Computed values

- ZrTaB4 in P6/mmm, No. 191, superlattice with a 2 + 2 repeat: GAM cell volume per atom 9.2 Å³/atom
- HfNi2Ga in Immm, No. 71: HSE06 cell volume per atom 13.8 Å³/atom; vs experiment: HfNi2Ga (Fm-3m): volume 13.81 Å³/atom (diffraction)
- AlB2-type ZrB2, ε_[1-100] = -1.6%, uniaxial: PBEsol cell volume per atom 10.0 Å³/atom; vs experiment: unstrained ZrB2 (P6/mmm): volume 10.18 Å³/atom (diffraction)
- CaMgSe2 in Cmcm, No. 63: r2SCAN cell volume per atom 25.5 Å³/atom